DFT results

We ran hybrid DFT (HSE06) on orthorhombic NiO5PbSr2 (space group Cmc2_1, #36) and found that its theoretical electronic band gap is 1.58 eV.
When orthorhombic FeNi14Pd (space group Amm2, #38) is calculated with hybrid DFT (HSE06), the theoretical electronic band gap is 0.00 eV.
When triclinic Br4KNi (space group P-1, #2) is calculated with hybrid DFT (HSE06), the theoretical electronic band gap is 0.24 eV.
We ran GW (G0W0 from r²SCAN) on tetragonal FOY and found that its theoretical electronic band gap is 7.35 eV. When FOY (R-3m) is measured, the band gap is 7.2 eV (powder).
We ran hybrid DFT (HSE06) on monoclinic Cl2H2Sr (space group C2/m, #12) and found that its theoretical electronic band gap is 7.39 eV.
We ran hybrid DFT (HSE06) on monoclinic Br7SeV3 (space group Cm, #8) and found that its theoretical electronic band gap is 2.03 eV.
We ran DFT (r2SCAN) on orthorhombic Ti (space group Cmcm, #63) and found that its theoretical electronic band gap is 0.00 eV. Experimentally, Ti (P63/mmc) has a band gap of 0 eV (a metal, no gap).
When Cs3Ag2Br7 (space group I4/mmm) is calculated with hybrid DFT (HSE06), the theoretical electronic band gap is 0.00 eV.